We ran a study of an altermagnet's splitting in HSE06 (with r²SCAN+U's k-mesh correction) on NiGaVO5 [No. 15] (remark: from a coarse k-mesh) and found that its mean AM spin splitting at the HSE06 level is 0.037 eV.

We ran GW (G0W0 from HSE06) on orthorhombic Ca2Si (start: HSE06) and found that its computed VBM–CBM gap is 0.92 eV. As measured, it has a band gap of 0.9 eV (298 K, from conductivity slope or optical absorption edge, not stated which).

When Ca6CuPb2P [No. 14] is calculated with PBE, the average volume per atom is 31.8 Å³ per atom.

We ran r²SCAN+U on KCoO2 [No. 4] and found that its theoretical density is 3.52 g/cc. When KCoO2 (tetragonal, P4/nmm) is measured, the density is 3.65 g/cm³ (powder, directly measured, not X-ray density).

We ran r²SCAN+U on Ag2CoCl4 [No. 121] and found that its theoretical density is 3.61 g/cc and its decomposition energy (negative if stable) is 44 meV per atom.

We ran r²SCAN+U on Li4GaCr3O8 [P2/m] and found that its average volume per atom is 8.8 Å³ per atom.

We ran HSE06 on PbLa3Te3 [No. 5] and found that its computed Eg (direct) is 0.38 eV.

We ran r²SCAN+U+rVV10 on Sr2CrO3Br [No. 129] and found that its formation energy from the elements is -2.76 eV/atom.

When a vacant As site (Va_As) in CaMgZnAs2 [No. 156] is calculated with r²SCAN, against HSE06's band edges, the donor ionisation energy (EC − ED) is 0.54 eV, the EA − EV is 1.20 eV and the ionisation energy of the defect's deepest level with respect to the closer band edge is 0.54 eV.

When Zr2Pt [No. 62] (spin polarization neglected) is calculated with r2SCAN, the theoretical density is 10.01 g/cc, the cohesive energy of the solid is 6.50 eV/atom and the density of states at the Fermi energy is 0.773 per eV per atom.

We ran r²SCAN+U fit to orders, Monte Carlo on CsNiPdF5 [No. 74] and found that its Néel point from a spin-model fit to magnetic orders is 19 K.

We ran r²SCAN+U on TlCdCrF5 [No. 47] and found that its formation energy from the elements is -2.36 eV/atom.

We ran HSE06 on HgHfSe2 [No. 164] and found that its computed Eg (direct) is 0.95 eV.

When CsSnSb [P63mc] is calculated with HSE06, the computed Eg (direct) is 0.63 eV.

When Lu3Co2Ir5B2 [Cm] is calculated with r2SCAN, the magnetic moment per atom is 0.31 μB per atom.

We ran r²SCAN+rVV10 on K3LiPb2O6 [No. 12] and found that its magnetic moment per atom is 0.00 μB per atom.

When half-Heusler MgAgSb is calculated with PBE, the theoretical density is 5.59 g/cc, the decomposition energy (negative if stable) is 37 meV per atom and the cohesive energy of the solid is 2.44 eV/atom.

When Na3BS3 [Cc] is calculated with PBE, the theoretical density is 1.82 g/cc, the decomposition energy (negative if stable) is 26 meV per atom and the cohesive energy of the solid is 3.60 eV/atom.

When Mn2IrGe [P4/mmm] is calculated with r2SCAN, the largest local moment is 3.69 μ_B, the saturation magnetization is 0.00 T, the absolute DOS spin polarization at EF is 0.0 % and the energy advantage of parallel spin alignment over the best alternative arrangement is -120 meV per magnetic atom.

When Na2FeF4 [No. 8] is calculated with r²SCAN+rVV10, the formation energy from the elements is -2.70 eV/atom.

When BiHgOSF [No. 129] is calculated with optB86b-vdW, the magnetic moment per atom is 0.00 μB per atom.

We ran r2SCAN on CoFeO2(OH)2 [No. 6] and found that its computed VBM–CBM gap is 1.16 eV.

When La4O4SeS [C2/m] is calculated with PBE, the decomposition energy (negative if stable) is 5 meV per atom.

When ZnNi2O4 [Fd-3m] is calculated with r2SCAN, the theoretical density is 6.00 g/cc, the cohesive energy of the solid is 4.42 eV/atom and the density of states at the Fermi energy is 0.575 per eV per atom.

We ran r2SCAN on LiMn6Ge4Bi2 [No. 191] and found that its largest local moment is 3.71 μ_B, its saturation magnetization is 0.00 T, its absolute DOS spin polarization at EF is 0.0 % and its energy advantage of parallel spin alignment over the best alternative arrangement is -9.3 meV per magnetic atom.

When UPt2GaGe [Cmme] is calculated with r2SCAN, the magnetic moment per atom is 0.00 μB per atom.

When Ba2CrPaO6 [No. 127] is calculated with r2SCAN, the theoretical density is 7.38 g/cc, the decomposition energy (negative if stable) is 44 meV per atom and the cohesive energy of the solid is 6.35 eV/atom.

We ran r²SCAN+rVV10 on Cu2GaSe2I [No. 119] and found that its average volume per atom is 23.1 Å³ per atom.

When B-Ho2O3 is calculated with HSE06, the average volume per atom is 13.4 Å³ per atom. Experiment gives Ho2O3 (Ia-3) a volume of 14.80 Å³/atom (diffraction).

We ran r2SCAN on GdPd7B [No. 216] and found that its formation energy from the elements is -0.51 eV/atom.

We ran r2SCAN on BaLa2S4 [No. 122] and found that its average volume per atom is 25.7 Å³ per atom.

When TlPaSe3 [Pnma] is calculated with r²SCAN+rVV10, the computed VBM–CBM gap is 1.22 eV.